{"formula": "melilite-type strontium zinc silicate", "case": "Mg at the Zn position, 1 out of 4", "xc": "hybrid DFT (HSE06)", "calculated largest eigenvalue gap in the neighborhood of the Fermi level [eV]": 5.903, "calculated HOMO-LUMO gap [eV]": 5.903}
{"formula": "GaIn₃SSe₃", "case": "Pb at the Ga position in a sheet, 1 out of 4", "xc": "DFT (r2SCAN)", "calculated largest eigenvalue gap in the neighborhood of the Fermi level [eV]": 1.034, "calculated HOMO-LUMO gap [eV]": 0.000}
{"formula": "Ca₂S₄Sn", "sg": "Pbam", "case": "neutral missing Sn atom, supercell of 28 atoms", "experiment": "undoped Ca2S4Sn (orthorhombic): band gap 2.32 eV", "xc": "hybrid DFT (HSE06)", "calculated largest eigenvalue gap in the neighborhood of the Fermi level [eV]": 0.514, "calculated HOMO-LUMO gap [eV]": 0.198, "net spin magnetization integrated over the cell [μB]": 4, "highest spin magnetic moment among all atomic sites [μB]": 0.649}
{"formula": "kesterite Cu2ZnSnSe4", "sg": "I-4", "case": "Hf substituting for Cu (site 1 of 2), 1 in 10", "experiment": "undoped Cu2ZnSnSe4 (I-4): band gap 1.04 eV", "xc": "hybrid DFT (HSE06)", "remark": "doubtful", "calculated largest eigenvalue gap in the neighborhood of the Fermi level [eV]": 0.456}
{"formula": "CdSnO3", "sg": "P21/m", "case": "Bi substituting for Sn, 1 in 6", "experiment": "undoped CdSnO3 (perovskite): band gap 3.0 eV", "xc": "DFT (r2SCAN)", "calculated largest eigenvalue gap in the neighborhood of the Fermi level [eV]": 0.682, "calculated HOMO-LUMO gap [eV]": 0.000}
{"formula": "CdO₈Sc₄Zn", "sg": "F4̄3m", "xc": "hybrid DFT (HSE06)", "calculated largest eigenvalue gap in the neighborhood of the Fermi level [eV]": 4.800, "calculated HOMO-LUMO gap [eV]": 4.800}
{"formula": "Al₃InN₆Sc₂", "sg": "P3̄m1", "case": "Ge at the Al position (site 2 of 2), 1 out of 12", "xc": "vdW-DF-cx", "calculated largest eigenvalue gap in the neighborhood of the Fermi level [eV]": 1.034, "calculated HOMO-LUMO gap [eV]": 0.000}
{"formula": "LaSe2", "sg": "C2/m", "experiment": "LaSe2 (P21/c): band gap 1.06 eV (film, optical transmission)", "xc": "DFT (r2SCAN)", "calculated largest eigenvalue gap in the neighborhood of the Fermi level [eV]": 1.341, "calculated HOMO-LUMO gap [eV]": 1.341}
{"formula": "lithium metasilicate", "sg": "Cmc2₁", "case": "Ge at the Si position, 1 out of 6", "xc": "hybrid DFT (HSE06)", "calculated largest eigenvalue gap in the neighborhood of the Fermi level [eV]": 6.710, "calculated HOMO-LUMO gap [eV]": 6.710}
{"formula": "pyrite-type platinum pernitride", "xc": "hybrid DFT (HSE06)", "calculated largest eigenvalue gap in the neighborhood of the Fermi level [eV]": 2.412, "calculated HOMO-LUMO gap [eV]": 2.412}
{"formula": "CrMg₃N₄", "sg": "Pmn2₁", "xc": "HISS", "calculated largest eigenvalue gap in the neighborhood of the Fermi level [eV]": 3.434, "calculated HOMO-LUMO gap [eV]": 3.434}
{"formula": "Pt₃S₄Se₄V", "case": "In at the Pt position (next to 3 S and 3 Se) in a sheet, 1 out of 9", "xc": "HISS", "remark": "doubtful", "calculated largest eigenvalue gap in the neighborhood of the Fermi level [eV]": 0.802}
{"formula": "La₃LuO₉Y₂", "sg": "P3m1", "case": "neutral antisite Lu on the Y sublattice (site 1 of 2), supercell of 30 atoms", "xc": "DD-r²SCANH", "calculated largest eigenvalue gap in the neighborhood of the Fermi level [eV]": 4.492, "calculated HOMO-LUMO gap [eV]": 4.492}
{"formula": "InSiTe₃", "case": "P at the Si position in a sheet, 1 out of 6", "xc": "DFT-PBEsol", "calculated largest eigenvalue gap in the neighborhood of the Fermi level [eV]": 0.639, "calculated HOMO-LUMO gap [eV]": 0.000}
{"formula": "tellurium dioxide", "sg": "Ima2", "case": "S at the O position (site 2 of 3), 1 out of 32", "experiment": "undoped TeO2 (α, P41212): optical gap 3.75 eV", "xc": "DFT (LDA)", "calculated largest eigenvalue gap in the neighborhood of the Fermi level [eV]": 2.222, "calculated HOMO-LUMO gap [eV]": 2.222}
{"formula": "Be2Hg2STe3", "sg": "Pmm2", "case": "neutral S vacancy, 32-atom cell", "xc": "hybrid DFT (HSE06)", "calculated largest eigenvalue gap in the neighborhood of the Fermi level [eV]": 0.353, "calculated HOMO-LUMO gap [eV]": 0.353, "net spin magnetization integrated over the cell [μB]": 0.000, "highest spin magnetic moment among all atomic sites [μB]": 0.000}
{"formula": "CrF₆La", "sg": "Fm3̄m", "xc": "hybrid DFT (HSE06)", "calculated largest eigenvalue gap in the neighborhood of the Fermi level [eV]": 5.821, "calculated HOMO-LUMO gap [eV]": 5.821, "highest spin magnetic moment among all atomic sites [μB]": 2.575}
{"formula": "Se₂TeY₂", "sg": "Immm", "case": "I at the Te position, 1 out of 7", "xc": "r²SCAN+D3(BJ)-ATM", "calculated largest eigenvalue gap in the neighborhood of the Fermi level [eV]": 1.692, "calculated HOMO-LUMO gap [eV]": 0.000}
{"formula": "CaSnO3", "sg": "R-3", "case": "Ga substituting for Sn, 25% Ga", "experiment": "undoped CaSnO3 (R-3): band gap 4.4 eV (powder, optical absorption)", "xc": "PBEsol+D3", "calculated largest eigenvalue gap in the neighborhood of the Fermi level [eV]": 3.140, "calculated HOMO-LUMO gap [eV]": 0.000}
{"formula": "Ga₃In₄N₇", "sg": "R3m", "case": "neutral Cu at an interstitial site, supercell of 42 atoms", "xc": "hybrid DFT (HSE06)", "calculated largest eigenvalue gap in the neighborhood of the Fermi level [eV]": 0.545, "calculated HOMO-LUMO gap [eV]": 0.000}
{"formula": "CdSeTeZn", "sg": "Pm", "xc": "hybrid DFT (HSE06)", "calculated largest eigenvalue gap in the neighborhood of the Fermi level [eV]": 1.571, "calculated HOMO-LUMO gap [eV]": 1.571}
{"formula": "HfPt₄Sb₄Ti₂", "sg": "I4̄2m", "xc": "HISS", "calculated largest eigenvalue gap in the neighborhood of the Fermi level [eV]": 1.480, "calculated HOMO-LUMO gap [eV]": 1.480}
{"formula": "Al₃As₄In₂P", "sg": "P1", "case": "Si at the P position, 1 out of 4", "xc": "DFT (r2SCAN)", "calculated largest eigenvalue gap in the neighborhood of the Fermi level [eV]": 1.564, "calculated HOMO-LUMO gap [eV]": 0.000}
{"formula": "lithium niobate-type magnesium titanate", "case": "Mn at the Ti position, 1 out of 8", "experiment": "undoped MgTiO3 (geikielite, R-3): band gap 3.7 eV", "xc": "r²SCAN+rVV10", "calculated largest eigenvalue gap in the neighborhood of the Fermi level [eV]": 2.482, "calculated HOMO-LUMO gap [eV]": 2.482}
{"formula": "Cd2Zn5Te7", "sg": "P1", "case": "Al substituting for Zn (site 2 of 5), 1 in 10", "xc": "hybrid DFT (HSE06)", "calculated largest eigenvalue gap in the neighborhood of the Fermi level [eV]": 1.741, "calculated HOMO-LUMO gap [eV]": 0.000}
{"formula": "LuHCl", "case": "sheet", "xc": "vdW-DF2", "calculated largest eigenvalue gap in the neighborhood of the Fermi level [eV]": 2.655, "calculated HOMO-LUMO gap [eV]": 0.000}
{"formula": "HgI2Cl", "sg": "P1", "case": "Se substituting for I (site 3 of 4), 1 in 16", "xc": "rVV10", "calculated largest eigenvalue gap in the neighborhood of the Fermi level [eV]": 0.955, "calculated HOMO-LUMO gap [eV]": 0.345}
{"formula": "As₇Ga₆In", "sg": "Imm2", "case": "Be at the Ga position (site 2 of 3), 1 out of 12", "xc": "hybrid DFT (HSE06)", "calculated largest eigenvalue gap in the neighborhood of the Fermi level [eV]": 1.212, "calculated HOMO-LUMO gap [eV]": 0.000}
{"formula": "greenockite (cadmium sulfide)", "case": "Hg at the Cd position, 1 out of 18", "experiment": "undoped CdS (greenockite, P63mc): band gap 2.4 eV", "xc": "hybrid DFT (HSE06)", "calculated largest eigenvalue gap in the neighborhood of the Fermi level [eV]": 2.065, "calculated HOMO-LUMO gap [eV]": 2.065}
{"formula": "Y3NO3", "sg": "R-3m", "xc": "hybrid DFT (HSE06)", "calculated largest eigenvalue gap in the neighborhood of the Fermi level [eV]": 3.341, "calculated HOMO-LUMO gap [eV]": 3.341}
{"formula": "tetragonal perovskite strontium hafnate", "experiment": "SrHfO3 (cubic perovskite, Pm-3m): band gap 6.1 eV", "xc": "DFT (LDA)", "calculated largest eigenvalue gap in the neighborhood of the Fermi level [eV]": 3.927, "calculated HOMO-LUMO gap [eV]": 3.927}
{"formula": "CrF₅Rb₂", "sg": "P4/mmm", "case": "neutral missing Cr atom, supercell of 32 atoms", "xc": "hybrid DFT (HSE06)", "remark": "doubtful", "calculated largest eigenvalue gap in the neighborhood of the Fermi level [eV]": 1.218}